First-principles data

formula & space group & system & method & cell volume per atom [A^3/atom] & experiment \\
\hline
Cd$_4$Mg$_2$Se$_5$Te & Cm, no. 8 & - & PET-OMat-S (machine-learned potential) & 30.0 & - \\
Nb2VB4 & Immm & - & HSEsol & 9.6 & - \\
ScAlCO & P6$_3$mc, no. 186 & - & PET-MAD-S 1.6 (machine-learned potential) & 11.6 & ScAlCO (R-3m): volume = 11.55 Å³/atom (293 K, diffraction) \\
NiAg$_2$Si & I4/mmm, no. 139 & - & PBEsol & 14.1 & - \\
magnesium sulfide & P6$_3$mc, no. 186 & - & r²SCAN & 22.7 & MgS (Fm-3m): volume = 17.61 Å³/atom (diffraction) \\
In$_4$Al$_2$NSb$_5$ & Pm, no. 6 & - & PBEsol & 28.8 & - \\
W$_4$GeSi$_7$ & P4mm, no. 99 & - & r2SCAN+SOC & 13.6 & - \\
CuIn2SbSe2 & I-4m2 & - & PET-OMat-S+D3(BJ) (machine-learned potential) & 27.7 & - \\
triiron nitride & P6$_3$22, no. 182 & - & PBEsol & 9.6 & volume = 10.58 Å³/atom (diffraction) \\
Ta$_4$Ni$_5$Ir$_3$ & C2/m, no. 12 & - & r2SCAN+rVV10 & 13.7 & - \\
LaAg$_2$GeSi & I4mm, no. 107 & +1.2% biaxial strain in the (001) plane & r²SCAN & 20.6 & - \\
AgGa$_4$AlTe$_8$ & P-42m, no. 111 & - & r²SCAN & 31.5 & - \\